At the r2SCAN+rVV10 level, Ag2Ti2O2(AsO4)(PO4) (#33) shows a shear modulus of 44 GPa and a modulus of elasticity of 110 GPa.

According to r2SCANh, ScInO3 (#161) has a magnetic moment per atom of 0.00 Bohr magnetons per atom.

According to r2SCAN+rVV10, Sr4Bi3Br (Pm-3m) has a theoretical density of 5.82 g/cm^3, an E_compound − E_competing phases of 133 meV per atom, a cohesive energy of the solid of 3.33 eV per atom and an electronic DOS g(EF) of 0.64 per eV per atom.

At the r2SCAN level, the (211) surface of Li5SiSb4 (P4/m) shows a surface energy σ of 0.32 J m-2.

According to a photodiode's simulation (drift-diffusion, with HSE06's gap and AMSET on r2SCAN's bands), LaLuO3 (lanthanum lutetium oxide) (#62) has a photodiode cut-off frequency of 0.34 GHz, a bandwidth-efficiency product of 0.34 GHz, a saturation photocurrent density of 122.4 A/cm² and a photodiode quantum efficiency (QE) at 193 nm of 100 %.

According to r2SCAN, Y2GaRuO6 (#14) has an average volume per atom of 11.2 Å^3/atom.

According to r2SCAN+U, MgNiO2 (#74) has a theoretical density of 5.20 g/cm^3 and an E_compound − E_competing phases of -3 meV per atom.

According to Ziman's formula (on r2SCAN's electron-phonon coupling, with PBEsol's spin-orbit correction), TiW7 (Im-3m) has a phonon-limited TCR at room temperature (r2SCAN, including any SOC correction) of 0.375 % per K.

According to r2SCAN, ordered CaGe0.25Si0.75N2 (#81) has a magnetic moment per atom of 0.00 Bohr magnetons per atom.

At the HSE06 level, W4Re3Ru (#229) shows a theoretical density of 19.05 g/cm^3 and an E_compound − E_competing phases of 148 meV per atom.

According to r2SCAN+rVV10, GaSe (gallium(II) selenide) (#12) has a shear modulus of 17 GPa and a modulus of elasticity of 43 GPa.

At the HSE06 level, TiO2 (titania) (#162) shows a high-frequency dielectric constant ε∞ of 6.30, a lowest zone-centre optical mode frequency of -119 1/cm and a highest zone-centre phonon wavenumber with the longitudinal-optical (LO) correction of 805 1/cm. Experiment gives TiO2 (P42/mnm) an electronic permittivity of 6.34 (average over crystal directions).

At the ensemble Monte Carlo (on r2SCAN's valleys corrected by HSE06) level, Y4C3 (#220) (bands: hse06, direction: fastest, kelvin: 300, field: 100, length: 50) (remark: with imaginary phonons left out) shows a longitudinal electron mobility (∥ E, Monte Carlo) of 280 cm²/(V s).

According to r2SCAN, from the Fermi surface, GaS2 (#160) has a ⟨ωp⟩ (r2SCAN) of 2.59 eV.

According to r2SCAN, KCdP3 (#19) has a bulk modulus B0 of 42 GPa.

According to r2SCAN, the (10-11) surface of BaLa3LuSi3O13 (P63) has a surface energy σ of 1.21 J m-2.

At the HSE06 level, Be2As2O7 (#31) shows a calculated bandgap energy of 6.13 eV.

At the r2SCAN+rVV10 level, ordered LiIn0.75Al0.25Si (#215) shows a theoretical density of 3.69 g/cm^3, an E_compound − E_competing phases of 31 meV per atom and a cohesive energy of the solid of 3.33 eV per atom.

At the r2SCAN+U level, the (120) surface of MnTiO3 (Pnma) shows an ionization potential of 6.16 eV.

At the r2SCAN level, NaBaNb2O6 (#225) shows a formation energy per atom of -2.95 eV per atom.

According to HSE06, ZnGaAlSiN4 (#82) has an average volume per atom of 10.5 Å^3/atom.

According to r2SCAN, Ta5W4B2 (1 1 1) (#59) has a surface energy σ of 3.21 J m-2.

At the HSE06 level, Cs5KTi2O7 (P-1) shows a calculated direct gap Eg^dir of 4.93 eV and a calculated band gap in the presence of spin-orbit coupling of 4.92 eV.

At the r2SCAN's bands fitted to HSE06's (with spin-orbit coupling) level, MoTe2 (molybdenum ditelluride) (#166) (temperature: 600, bands: hse06, carriers: holes, doping: 19) shows a bandgap of the input band structure (HSE06 with SOC) of 1.20 eV.

At the LDA level, the (110) surface of Mg2RhIrIn2 (P42/nnm) shows a surface energy σ of 1.27 J m-2.

At the G0W0 with the Bethe-Salpeter equation (from r2SCAN) level, SbAs9Cl26 (#1) shows a calculated G0W0+BSE optical gap of 2.32 eV, a lowest direct exciton energy (G0W0+BSE) of 2.32 eV and a calculated binding energy of the exciton associated with the optical gap of 0.81 eV.

At the r2SCAN level, LiSc2Cu (#216) shows a formation energy per atom of 0.17 eV per atom.

At the r2SCAN level, Co2NiPt (1 1 0) (#131) shows a surface energy σ of 2.38 J m-2.

According to r2SCAN, Sc3As2S (P63/mmc) has a bulk modulus B0 of 94 GPa.

According to r2SCAN+rVV10, the (10-14) surface of Pb2SeS (R-3m) has an ionization potential of 4.52 eV.

According to G0W0@r2SCAN, Pd2HfS6 (#164) has a G₀W₀ conduction-band complexity factor of 9.6, a G0W0 electron effective mass along the lightest direction of 0.49 m₀, a me* (G0W0, heaviest direction) of 4.32 m₀, an assured Nv*K* for electrons from one-shot GW of 8.8 and an assured DOS mass md* for electrons from G₀W₀ of 2.95 m₀.

At the r2SCAN+rVV10 level, Li2InGa2Ge2As (#156) shows a magnetic moment per atom of 0.00 Bohr magnetons per atom.